formula  symmetry  case  method  remark  calculated bandgap [eV]  lab value
tantalum germanide Ta3Ge2  P4/mbm  (100) slab, 13.6 Å film  optPBE-vdW  -  0.0  -
Cd2HfTiO6  R3  -  TPSS  -  3.2  -
beryllium cadmium zinc telluride BeCdZnTe3  P3m1  (11-20) slab, 4.3 Å film  DFT (PBEsol)  -  2.4  -
In3GaAl2N3AsP2  P1  -  HSE06 hybrid DFT  -  0.0  -
molybdenum nitride Mo2N3  Cm  -  HSE06 hybrid DFT  -  0.0  -
Sr-Ru-Ir-Ga compound SrRuIrGa2  I-4m2  (100) slab, 8.5 Å film  HSE03  -  0.0  -
FeC6Sn2N6  P-3  sheet, 1 layer  HSE12s+SOC  -  5.3  -
Sc2Pt4SiGe  Amm2  -  HSE06 hybrid DFT  -  0.0  -
Ba3Al2Sn2  -  (100) film, about 11 Å thick, with Ga for the outermost Al  HSE06 hybrid DFT  -  0.0  -
cadmium metasilicate  R-3  -  DFT (PBEsol)  -  2.4  CdSiO3 (P21/c): band gap 5.1 eV (powder, 10 K, synchrotron UV-VUV luminescence excitation edge)
Cu2HgSnSeTe3  Cm  -  HSE06 hybrid DFT  doubtful  0.3  -
Ti-Cu compound Ti5Cu  Cmmm  -  optB88-vdW  -  0.0  -
Mg-Rh-Al compound MgRh2Al  P4/mmm  (110) slab, 10.6 Å film  r2SCAN meta-GGA  -  0.0  -
NaCu2N  P4/mmm  -  HSE06 hybrid DFT  -  0.3  -
Ag-Zn compound AgZn4  I4/m  (110) slab, 13.0 Å film  HSE06 hybrid DFT  -  0.0  -
Y-Ir compound YIr3  C2/m  -  HSE06 hybrid DFT  -  0.0  YIr3 (R-3m): band gap 0 eV (a metal, no gap)
lanthanum palladium phosphide La2Pd6P  -  (0001)-cut slab, about 11 Å thick (on the ordered crystal's own axes), with Pt for the outermost Pd  DFT (PBEsol)  -  0.0  -
Hf3Pd2NiGaAl2  Amm2  (010) surface, 6.1 Å film  DFT (PBEsol)  -  0.0  -
nickel silicide Ni5Si  Pmmn  (010) slab, 10.9 Å film  DFT (PBEsol)  -  0.0  -
Ni2Si  P-62m  -  HSE03  -  0.0  Ni2Si (Pnma): band gap 0 eV (metallic, no gap)
HfTiSi2O8  Immm  -  HISS  -  3.9  -
Ta-Mn-Fe compound Ta2MnFe  Fm-3m  (110) slab, 6.4 Å film  PBEsol+DMFT  -  0.0  -
Cs2TeCl4I2  I4/mmm  (101) surface, 6.3 Å film  optPBE-vdW  -  2.4  -
Pt-Au compound Pt4Au  I4/m  (110) slab, 13.3 Å film  DFT (PBEsol)  -  0.0  -